Calculated properties

PBEsol ΔSCF, scaled to measurement gives rhombohedral yttrium oxyfluoride (R-3m) an estimated energy of Ce³⁺'s lowest 4f-5d absorption of 3.43 eV.